First-principles data

| formula | symmetry | case | theory | remark | total magnetic moment per atom [μB per atom] | observed |
|---|---|---|---|---|---|---|
| CoCu2 | P2/m | (001) facet, thickness t = 12.3 Å | r²SCAN | - | 0.61 | - |
| Mn2Ta2O7 | C2/m | - | HSE12s | not the ground state | 0.91 | - |
| PdNi3 | P4/mmm | (110) surface, 7.3 Å film | GGA-PBEsol | - | 0.61 | - |
| FeCo2Pd2Pt | Cm | - | GGA-PBEsol | - | 1.22 | - |
| EuIrSn2 | Cmcm | - | HSE | - | 1.76 | - |
| ZrTi2N3 | P-62c | - | r²SCAN | - | 0.30 | - |
| MnFe2Ni3 | C2/m | - | r²SCAN | - | 1.93 | - |
| DyTi2In4 | I4/mmm | - | EV93 | doubtful: the cells may be in different spin or electronic states, so their differences needn't come from the stated change | 0.65 | - |
| L12-ordered CrPt3 | - | - | GGA-PBEsol | - | 0.66 | saturation moment per atom 0.63 μB (spontaneous magnetization) |
| Gd2B3C2 | Cmmm | (100) facet, thickness t = 8.5 Å | r²SCAN | - | 2.13 | - |
| Ta2Nb2CrN5 | I4mm | (110) facet, thickness t = 8.6 Å | r2SCAN+rVV10 | not the ground state | 0.27 | - |
| MnHfSb2 | P-3m1 | (10-10) facet, thickness t = 13.7 Å | GGA-PBEsol | - | 0.87 | - |
| Fe2PtB2 | P4/mbm | - | r²SCAN | - | 1.09 | - |
| IrNi5 | Amm2 | (010) facet, thickness t = 6.4 Å | r²SCAN | - | 0.83 | - |
| U2SbN2 | I4/mmm | - | PBEsol+SOC | - | 0.48 | - |
| Ba2Fe2OSe2F2 | I4/mmm | - | GGA-PBEsol | - | 0.88 | - |
| elemental iron (Fe) | Fm-3m | (111) facet, thickness t = 5.9 Å | r²SCAN | doubtful | 2.96 | - |
| FePt2Au | R-3m | (11-20) facet, thickness t = 4.1 Å | HSE12s | - | 1.17 | - |
| rock-salt neodymium(III) nitride | - | - | r²SCAN | - | 1.50 | saturation moment per atom 1.55 μB (NaCl type, 0 K) |
| Na2AuCoO4 | Amm2 | (010) facet, thickness t = 7.2 Å | PBEsol+U | not the ground state | 0.25 | - |
| CrNiP | Pnma | (001) facet, thickness t = 10.0 Å | HSE | not the ground state | 1.03 | - |
| Ti2CrCN2 | Immm | - | optB88-vdW | - | 0.38 | - |
| URh2Ge2 | P4/nmm | (100) facet, thickness t = 8.3 Å | rVV10 | not the ground state | 0.39 | - |
| TaCrGe | P-62m | (10-10) surface, 17.4 Å film | GGA-PBEsol | - | 0.16 | - |